Computed values

In3Al4P2As5 (Cm) by N12 -> energy of formation -0.27 eV/atom
Ag₂AlGaTe₄ (P2₁) by r²SCAN-L (remark: doubtful: it includes the strain energy of another functional's geometry) -> energy of formation -0.32 eV/atom
1T'-MoTe₂ by DFT (LDA) (remark: doubtful: it includes the strain energy of another functional's geometry) -> energy of formation -0.26 eV/atom; vs experimental value: formation enthalpy = -84 kJ/mol (powder, 298.15 K, quoted from O'Hare and Hope)
In₅Ni₂Zr (I4/mmm) by DFT-PBEsol -> energy of formation -0.22 eV/atom
Co₃FeNi₂ (C2/m) by DFT (r2SCAN) (remark: doubtful: it includes the strain energy of another functional's geometry) -> energy of formation -0.02 eV/atom
CaMg₃Mo₄O₁₆ (C2) by MS2 (remark: doubtful: it includes the strain energy of another functional's geometry) -> energy of formation -2.44 eV/atom
MoReS₄ (C2/m), freestanding sheet, 1 layer by MACE-MPA-0 (machine-learned potential) (remark: doubtful: it includes the strain energy of another functional's geometry) -> energy of formation -0.62 eV/atom
rammelsbergite (As₂Ni) (Pnnm) by r²SCAN+rVV10 (remark: doubtful: it includes the strain energy of another functional's geometry) -> energy of formation -0.30 eV/atom
Ca₂Mn₂O₈V (C2) by r²SCAN+rVV10 (remark: doubtful: it includes the strain energy of another functional's geometry) -> energy of formation -2.73 eV/atom
Ag2ZnCl4 (I-4) by hybrid DFT (HSE06) -> energy of formation -0.92 eV/atom
S₃SeSnW (Imm2) by r²SCAN+SOC -> energy of formation -0.50 eV/atom
Mg4TeS3O16 (P-43m) by DFT (r2SCAN) -> energy of formation -1.96 eV/atom
AsGe₂Mg₂PSb₂ (C2) by hybrid DFT (HSE06) -> energy of formation -0.22 eV/atom
FePt₃ (P6₃/mmc) by DFT (r2SCAN) -> energy of formation -0.25 eV/atom; vs experimental value: FePt3 (Pm-3m): formation enthalpy = -82.6 kJ/mol (give or take 0.024)
GaB3P4 (Amm2) by r²SCAN-L -> energy of formation -0.15 eV/atom
N₅Sc₆ (C2/m) by DFT (LDA) (remark: doubtful: it includes the strain energy of another functional's geometry) -> energy of formation -2.15 eV/atom
Ag₃AuGa₃ (Amm2) by DFT (r2SCAN) -> energy of formation 0.03 eV/atom
Ni10Au2InCo3 (Pmmm) by PET-OMat-S (machine-learned potential) -> energy of formation 0.10 eV/atom
GdOs2Si2 (I4/mmm) by PET-OMat-S (machine-learned potential) -> energy of formation -0.72 eV/atom
Cl₂I₂In₂RbTl (P2/m) by mBEEF -> energy of formation -1.07 eV/atom
SnNi2Se2S (C2/m) by DFT (LDA) (remark: doubtful: it includes the strain energy of another functional's geometry) -> energy of formation -0.36 eV/atom
SnTe₄Zr (Cmc2₁) by mBEEF (remark: doubtful: it includes the strain energy of another functional's geometry) -> energy of formation -0.60 eV/atom
GaHf₄Zn (P4/mcc) by rev-vdW-DF2 (remark: doubtful: it includes the strain energy of another functional's geometry) -> energy of formation -0.34 eV/atom
B₄MoV₂ (Immm) by DFT-PBEsol -> energy of formation -0.73 eV/atom
HfPd6Zn5 (Cmmm) by PET-OMat-S (machine-learned potential) -> energy of formation -0.60 eV/atom
AsNi₄P₃Yb₂ (Amm2) by GAM -> energy of formation -0.64 eV/atom
Br₂ClTl₃ (Immm) by PET-OMAD-S (machine-learned potential) -> energy of formation -0.90 eV/atom
Ca4PtAu (C2/c) by WC (remark: doubtful: it includes the strain energy of another functional's geometry) -> energy of formation -0.66 eV/atom
Co₂Fe₂NbZr (Imm2) by DFT-PBEsol -> energy of formation -0.25 eV/atom
InPt₂Y (P2₁/m) by r²SCAN+SOC (remark: doubtful: it includes the strain energy of another functional's geometry) -> energy of formation -1.00 eV/atom
TeAsI (P21/m), sheet, 1 layer by r²SCAN+rVV10+SOC (remark: doubtful: it includes the strain energy of another functional's geometry) -> energy of formation -0.17 eV/atom
Au₃Na₂RbSb₂ (R3̄m) by SOGGA11 -> energy of formation -0.30 eV/atom